KAgF4 (I4/mcm): theory against experiment

Lattice constant c. Calculations give 11.6 Å with hybrid DFT (HSE06) and 11.51 Å with DFT-PBEsol. Experiment gives 11.553 Å (diffraction) and 11.15 Å (KBrF4 type, X-ray powder diffraction).